Calculated properties

With PET-OMat-S (machine-learned potential), we obtain for ErNbSi (P4/nmm) (remark: without LO-TO splitting) a maximum zone-center phonon frequency (no LO-TO splitting) of 301 cm⁻¹.
With hybrid DFT (HSE06), we obtain for Nb2Ru3Co (R-3m) (on the lattice of Nb2Fe3Co) (remark: doubtful: a control may not isolate what it is meant to, or may not be quite as described; without LO-TO splitting) a maximum zone-center phonon frequency (no LO-TO splitting) of 307 cm⁻¹.
Calculations on Sn2HfTe6 (C2/m) with rVV10 (remark: without LO-TO splitting) yield a maximum zone-center phonon frequency (no LO-TO splitting) of 154 cm⁻¹.
With DFT (PBEsol), we obtain for VMg3Se4 (P-43m) (remark: without LO-TO splitting) a maximum zone-center phonon frequency (no LO-TO splitting) of 312 cm⁻¹.
Calculations on Hf2SiGe (Pmn21) with DFT (PBEsol) yield a bulk modulus K of 150 GPa.
Calculations on TaRh (P4/mmm) with hybrid DFT (HSE06) yield a D(E) averaged from about 0.2 eV below to about 0.2 eV above E_F of 0.563 states/eV per atom and an average electron speed at the Fermi level of 8.377 10⁵ m/s.
With N12, we obtain for BaMg2P2O8 (R-3) a harmonic mean of the directional hole effective masses of 2.309 m_e.
With DFT (r2SCAN), we obtain for SrAu2Sn (R-3m) a phonon-limited basal-plane resistivity at 300 K of 17.13 micro-ohm cm, a c-axis resistivity due to electron-phonon scattering at 300 K of 194.6 micro-ohm cm, an electron-phonon coupling parameter of 0.772 and a mean free path of electrons at 300 K of 6.559 nm.
With DFT-LDA, we obtain for NbWMo2 (F-43m) a D(E) averaged from about 0.2 eV below to about 0.2 eV above E_F of 0.483 states/eV per atom and an average electron speed at the Fermi level of 7.284 10⁵ m/s.
Calculations on TiTa3 (P4/nmm) with DFT-LDA yield a calculated electronic band gap of 0.00 eV.
Calculations on TiWCu (P4/nmm) with PET-OMat-S (machine-learned potential) yield a Hill-averaged shear modulus G_H of 79.83 GPa, an E_VRH of 208.2 GPa, a C11 of 266.2 GPa, a C12 of 153.2 GPa, a C13 of 116.8 GPa and a C33 of 286.3 GPa.
Calculations on Fr3TeS (P-6) with hybrid DFT (HSE06) yield a calculated electronic band gap of 2.23 eV.
Calculations on Ni3AgN (Pm-3m) (-1.5% biaxial strain in the (001) plane) with DFT (r2SCAN) yield a softest optical mode frequency at q = 0 (negative if unstable) of 148.3 cm⁻¹.
Calculations on ordered Ge0.5Si0.5O2 (Cmmm) with DFT (PBEsol) yield a bulk modulus K of 262 GPa.
In experiments on unstrained CdTe (F-43m), the volume is 34.01 Å³/atom (diffraction). With DFT (PBEsol), we obtain for zincblende CdTe (F-43m) (+4.5% uniaxial strain along [110]) a volume per atom of 34.6 Å³/atom.
With MACE-MPA-0 (machine-learned potential), we obtain for Cd4ZnSTe4 (Cm) a formation energy per atom of -0.51 eV per atom.
Experimentally, unstrained HfO2 (phase not stated) has a band gap of 5.55 eV. With hybrid DFT (HSE06), we obtain for t-HfO2 (+1.2% biaxial strain in the (100) plane) a calculated electronic band gap of 6.31 eV.
With DFT-LDA, we obtain for La2RhTe (R-3m) a D(E) averaged from about 0.2 eV below to about 0.2 eV above E_F of 0.624 states/eV per atom and an average electron speed at the Fermi level of 4.325 10⁵ m/s.
With vdW-DF-cx, we obtain for MgLaCuAu (R3m) a volume per atom of 21.8 Å³/atom.
With RS-DDH, we obtain for HgMg2S3 (Cm) a calculated electronic band gap of 2.46 eV.
With hybrid DFT (HSE06), we obtain for YTaGa (P4/nmm) a D(E) averaged from about 0.2 eV below to about 0.2 eV above E_F of 0.367 states/eV per atom.
Calculations on Co4P4SeS3 (R3) (+2.4% biaxial strain in the (10-10) plane) with GW (G₀W₀@r²SCAN) yield a calculated smallest direct gap of 1.942 eV.
Calculations on Ge2TeSe4S2 (C2) (-3% uniaxial strain along [010]) with hybrid DFT (HSE06) (remark: doubtful) yield a calculated smallest direct gap of 1.087 eV.
With hybrid DFT (HSE06), we obtain for ordered Sn0.25Ge0.75 (R3m) a D(E) averaged from about 0.2 eV below to about 0.2 eV above E_F of 0.026 states/eV per atom.